Simulation summary

According to DFT (PBEsol), chalcopyrite ZnSiN2 ((110) in-plane biaxial strain of +3%, no out-of-plane cell relaxation) has a calculated lowest direct band-gap energy E_dir of 2.974 eV.
According to r2SCAN meta-GGA, Rh3Ni in P-6m2 (remark: not the ground state; doubtful) has a bulk resistivity at room temperature of 14 μΩ-cm.
At the r2SCAN meta-GGA level, Sr2PdPtSn6 in Amm2 shows a lowest optical-branch frequency at the BZ center (negative for an imaginary mode) of 45.65 cm-1.
According to DFT-LDA, V2NiCu in P4/mmm has a heat of formation of -0.1 eV/atom.
According to SevenNet-l3i5 (machine-learned potential), Hf2Ni2GaSb in I-42d has a C44 of 30.40 GPa, a highest zone-center phonon frequency of the computed cell of 231.3 cm-1, a VRH Poisson's ratio of 0.370, a polycrystalline longitudinal elastic wave velocity vl of 4.339 km/s, a transverse wave speed cT in a polycrystalline solid of 1.970 km/s and a θD from the mean sound velocity of 250.9 K.
According to HSE06 hybrid DFT, GeBi2S4 in R-3m (at a pressure of 1.5 GPa) has a calculated lowest direct band-gap energy E_dir of 1.043 eV.
According to DFT (PBEsol), BaPtTeO6 in P312 has a harmonic mean of the directional hole effective masses of 3.151 m0, a polycrystalline shear modulus in the Voigt-Reuss-Hill approximation of 39.39 GPa, an aggregate Young's modulus Y (VRH) of 104.5 GPa, a C11 of 194.4 GPa and a C12 of 106.4 GPa.
According to SOGGA, K5H4Cl in Immm has a static dielectric constant κ of 9.
According to EAM (force field), Fe2Co2NiPt3 in Fmmm has a V/N of 12 Å3/atom.
At the HSE06 hybrid DFT level, AgAlTe2 in Pmn21 (+1.6% biaxial strain in the (100) plane) shows a calculated lowest direct band-gap energy E_dir of 0.713 eV, an E(ε) − E(0) of 3.363 meV per atom and a mean in-plane stress (negative in compression) of 1.090 GPa. Experimentally, unstrained AgAlTe2 (I-42d) has a band gap of 2.27 eV (300 K, room-temperature measurement quoted from Tell et al.).
At the HSE12s+SOC level, LaSc5N6 in P-3m1 shows a calculated lowest direct band-gap energy E_dir of 1.344 eV.
According to DFT (PBEsol), Cd2Sb2O7 in C2/m has a static dielectric constant κ of 11.